First-principles data

At the PBE+D3(BJ) level, W2Mo2SeS7 [Cm] shows a calculated E_gap of 0.76 eV.

At the HSE06+D3(BJ)-ATM level, rhombohedral LaTaP2Cl2 [#166] shows a calculated E_gap of 0.32 eV.

According to HSE06@PBE, monoclinic MgCdZnO3 [#8] (uniaxially strained by +2% along [001]) has a calculated smallest direct gap of 2.394 eV.

At the PBE+D3(BJ) level, hexagonal TiNbS4 [#187] shows a volumetric mass density of 4.035 g/cm³, a mean nearest-neighbour distance of 2.446 Å, a cell length a of 3.304 Å, a c lattice constant of 11.71 Å and an average of the 6 shortest interatomic distances from the Nb site of 2.466 Å.

At the optB88-vdW level, hexagonal TaSTe [#187] shows a mean atomic volume of 23.6 Å³ per atom.

At the DFT (PBE) level, monoclinic PdNiGe2 [#14] (+1.5% biaxial strain parallel to (001)) shows a mean atomic volume of 15.4 Å³ per atom.

According to PBE0@PBE, W3MoSe8 [Pmm2] (+3% biaxial strain in the (010) plane) has a calculated E_gap of 1.81 eV.

According to DFT (PBE), tetragonal CoNi3Ge8 [#123] has an electronic DOS in a window of about ±0.4 eV centered on the Fermi energy of 0.361 states/eV per atom.

According to DFT (PBE), hexagonal NbWS4 [#187] has an electronic DOS in a window of about ±0.2 eV centered on the Fermi energy of 0.446 states/eV per atom.

At the DFT (PBE) level, 1T-PdTe2 (-2% biaxial strain parallel to (0001)) shows a mean atomic volume of 25.5 Å³ per atom. In the lab, unstrained PdTe2 (P-3m1) shows a volume of 23.90 Å³/atom (113 K, diffraction).

According to DFT (PBE), tetragonal KMgLuN2 [#115] (at 3 GPa) has a mean atomic volume of 19.7 Å³ per atom.

According to DFT-LDA, Sn2Si3C4Ge [P3m1] (-0.75% biaxial strain in the (0001) plane) has an electronic DOS in a window of about ±0.2 eV centered on the Fermi energy of 0.151 states/eV per atom.